With PBE+D3(BJ), we obtain for CuGaBr4 (P2/m) a volume of 25 Å³/atom.

Calculations on Ge$_7$C (P$\bar{4}$3m) (+1.5% (001) biaxial strain) with GGA-PBE yield a density of states within about 0.2 eV of the Fermi level of 0.105 states/eV per atom.

Calculations on Zn$_2$Au (I4/mmm) (+2.25% [110] uniaxial strain, lateral dimensions fixed) with GGA-PBE yield a density of states within about 0.2 eV of the Fermi level of 0.269 states/eV per atom and a mean Fermi velocity of 11.93 10⁵ m/s.

Calculations on MnCrCa$_3$O$_6$ (R$\bar{3}$c) with PBE+U yield a formation energy of -2.8 eV/atom.

Calculations on a 2D slab of molybdenum disulfide (MoS$_2$) (at the lattice parameters of MoSe$_2$) with HSE yield an electron affinity of 4.9 eV.

With MACE-MPA-0 (machine-learned potential), we obtain for omeiite (OsAs2) (Pnnm) (+1% biaxial strain in the (010) plane) (remark: without LO-TO splitting) a highest zone-center phonon frequency of 292 cm-1.

Calculations on Ga$_2$SnO$_4$ (Ama2) with GGA-PBE (remark: doubtful: it includes the strain energy of another functional's geometry) yield a formation energy of -1.6 eV/atom.

Calculations on ZrPbO$_2$Se (P4/mmm) (at a pressure of 2.5 GPa) with GGA-PBEsol yield a mean electron effective mass of 0.13 m_e.

With r2SCAN+D3(BJ), we obtain for Al8Te2Se3S3 (Cm) a mean electron effective mass of 0.48 m_e.

With PBE+D3(BJ), we obtain for AlB$_3$Sb$_4$ (C2/m) a density of states within about 0.4 eV of the Fermi level of 0.240 states/eV per atom.

Calculations on SbInNi2O6 (R3) (+2% biaxial strain in the (0001) plane) with SevenNet-l3i5 (machine-learned potential) yield an energy relative to the unstrained cell of 7.979 meV/atom and a mean in-plane stress, positive in tension of 5.510 GPa.

Calculations on wurtzite aluminum nitride (P6$_3$mc) (strained +2.25% in shear between [0001] and [1$\bar{1}$00]) with GGA-PBEsol yield a mean distance to the nearest neighbour of 1.888 Å, a shortest distance from N to its first shell of neighbours of 1.887 Å and a longest distance from N to its first shell of neighbours of 1.904 Å.

Calculations on rocksalt copper(I) chloride with PBEsol+D3(BJ) yield a shear modulus (Hill average) of 11.54 GPa, a Young's modulus (Hill average) of 33.07 GPa, an energy relative to the wurtzite structure of 42.26 meV/atom, a Poisson's ratio (Hill average) of 0.433 and a longitudinal speed of sound in a polycrystal of 4.248 km/s. When CuCl (F-43m) is measured, the Young's modulus is 24.8 GPa. When CuCl (zincblende, F-43m) is measured, the shear modulus is 8.78 GPa (Hill average from single-crystal stiffnesses, ultrasonic pulse), the Poisson's ratio is 0.396 (Hill average from single-crystal stiffnesses, ultrasonic pulse) and the longitudinal speed of sound is 3.512 km/s (Hill average from single-crystal stiffnesses, ultrasonic pulse).

With AM05, we obtain for molybdenum (Mo) (Im$\bar{3}$m) a density of states within about 0.2 eV of the Fermi level of 0.613 states/eV per atom and a mean Fermi velocity of 8.099 10⁵ m/s.

With MACE-MPA-0 (machine-learned potential), we obtain for TaIr$_6$GeSi (P$\bar{6}$) (remark: without LO-TO splitting) a highest zone-center phonon frequency of 260 cm-1.

Calculations on GaAl$_2$InPAs$_3$ (Pm) (+0.5% (001) biaxial strain) with HSE06@PBE yield a calculated band gap of 1.8 eV.

With rigid-ion Morse (force field), we obtain for BaCaTi2O6 (Amm2) (-1% biaxial strain in the (001) plane) (remark: doubtful) a volume of 12 Å³/atom.

Calculations on MgGe$_2$TeO$_6$ (Fm$\bar{3}$m) with GGA-PBE (remark: without LO-TO splitting) yield a highest zone-center phonon frequency of 810 cm-1.

With GGA-PBEsol, we obtain for GeSn$_2$SSe$_2$ (P3m1) a shear modulus (Hill average) of 27.46 GPa, a Young's modulus (Hill average) of 69.33 GPa, an elastic constant C11 of 98.62 GPa, an elastic constant C12 of 26.39 GPa, an elastic constant C13 of 34.52 GPa and an elastic constant C33 of 58.74 GPa.

With r2SCAN+rVV10, we obtain for PtSnTe$_4$ (P$\bar{3}$m1) (remark: doubtful: it includes the strain energy of another functional's geometry) a formation energy of -0.3 eV/atom.

With GGA-PBE, we obtain for La3Tl (Pm-3m) (remark: without LO-TO splitting) a highest zone-center phonon frequency of 100 cm-1.

Calculations on fcc copper with GGA-PBEsol yield a density of states within about 0.2 eV of the Fermi level of 0.296 states/eV per atom, a mean Fermi velocity of 10.98 10⁵ m/s, a shear modulus (Hill average) of 58.51 GPa, a Young's modulus (Hill average) of 157.0 GPa, an elastic constant C11 of 204.9 GPa and an elastic constant C12 of 145.3 GPa. In the lab, it shows a shear modulus of 48.3 GPa (fcc), a Young's modulus of 125 GPa (fcc), a C11 of 170 GPa (fcc, single crystal, 298 K) and a C12 of 121.4 GPa (single crystal, 300 K).

With optB86b-vdW, we obtain for NiAl$_2$ (Fm$\bar{3}$m) (at the lattice parameters of Al$_2$Cu) a bulk modulus of 91 GPa.

With HSE, we obtain for marcasite iron disulfide (Pnnm) (+2% (001) biaxial strain) a calculated band gap of 1.9 eV.

With LDA, we obtain for IrMn (P4/mmm) (remark: doubtful) a largest spin moment on one atom of 0.746 μB.

Calculations on SnZrPb$_2$O$_6$ (Amm2) with GGA-PBEsol yield a mean electron effective mass of 0.47 m_e.

Calculations on aluminum sulfide (Al$_2$S$_3$) (R$\bar{3}$c) (+3% (0001) biaxial strain, out-of-plane dimension fixed) with GGA-PBE yield a calculated smallest direct gap of 2.428 eV. Measurements on unstrained Al2S3 (α, P61) find a band gap of 4.1 eV (300 K).

Calculations on Hg$_2$Sr$_2$CTe (P$\bar{6}$) (at a pressure of 1 GPa) with GGA-PBE yield a density of states within about 0.4 eV of the Fermi level of 0.290 states/eV per atom.

Calculations on SrAl2TiO6 (R32) (at 6 GPa) with vdW-DF (remark: doubtful) yield a mean electron effective mass of 1.58 m_e.

With PET-OMat-S (machine-learned potential), we obtain for MoHfCaO$_6$ (P312) a volume of 14 Å³/atom.

With GGA-PBEsol, we obtain for a sheet of HfSnTe4 a work function of 5.2 eV.

Calculations on WMo$_3$S$_5$Se$_3$ (P3m1) (+0.8% (0001) biaxial strain) with HSE06@PBE yield a calculated smallest direct gap of 1.911 eV.